First-principles data

| crystal | symmetry | case | functional | V/N [A^3/atom] | expt. |
|---|---|---|---|---|---|
| diamond cubic Si | Fd-3m | - | GFN1-xTB (tight binding) | 22.0 | volume 20.02 Å³/atom (298 K, diffraction) |
| Pb2GeSn | P3m1 | - | DFT (PBE) | 36.7 | - |
| MgLaScO4 | P4/nmm | periodic 2/2 multilayer | MACE-MPA-0 (machine-learned potential) | 12.5 | - |
| AlGaP2 | P-4m2 | periodic 1/1 multilayer | MACE-MPA-0+D3(BJ) (machine-learned potential) | 20.2 | - |
| WS2 | P63/mmc | - | GFN1-xTB (tight binding) | 17.1 | volume 17.68 Å³/atom (diffraction) |
| Sc2ZrAs2S2 | Pmmm | - | MACE-MPA-0 (machine-learned potential) | 21.4 | - |
| CdHgZn2Te4 | P3m1 | periodic 2/2 multilayer | Stillinger-Weber (force field) | 31.0 | - |
| tantalum carbide | P-62m | - | PET-OMat-S (machine-learned potential) | 12.3 | TaC (Fm-3m): volume 11.04 Å³/atom (diffraction) |
| ZrTiN2 | P4/mmm | 1 + 1 superlattice | DFT (PBEsol) | 10.7 | - |
| CuAu-type GaInP2 | - | - | PET-OMAD-S (machine-learned potential) | 22.7 | - |
| SiGe | Pmma | periodic 4/4 multilayer | Tersoff (force field) | 21.3 | - |
| PtNiGe2 | Pmn21 | - | SevenNet-l3i5 (machine-learned potential) | 15.2 | - |
| Al2SbAs | P-4m2 | 3 + 3 superlattice | DFT (LDA) | 25.2 | - |
| Co2NiPtCu4 | P4mm | periodic 1/1 multilayer | DFT (PBE) | 12.2 | - |
| CuAgAl2Se4 | I-4 | 1 + 1 superlattice | DFT (PBE) | 23.7 | - |
| Mg2LiAu | Fm-3m | 1 + 1 superlattice | DFT (PBE) | 17.8 | - |
| 4H-zinc sulfide | - | - | PET-OMat-S (machine-learned potential) | 20.2 | volume 19.81 Å³/atom (4-layer polytype, diffraction) |
| In2GaAlAs2P2 | Cm | periodic 4/4 multilayer | PET-OMat-S (machine-learned potential) | 25.0 | - |
| Li2AgBi | F-43m | - | DFT (r2SCAN) | 19.6 | volume 19.10 Å³/atom (diffraction) |
| Ti2TaNbRu4 | P4/mmm | 2 + 2 superlattice | DFT (PBEsol) | 14.8 | - |
| TaNbCN | P3 | periodic 2/2 multilayer | PET-MAD-S 1.6 (machine-learned potential) | 11.8 | - |
| LiAgTa2O6 | R-3 | periodic 2/2 multilayer | MACE-MPA-0 (machine-learned potential) | 11.8 | - |
| tungsten sulfoselenide | P-6m2 | periodic 2/2 multilayer | PBE+D3(BJ) | 18.6 | - |
| In3AlAs4 | Cm | - | revPBE | 29.0 | - |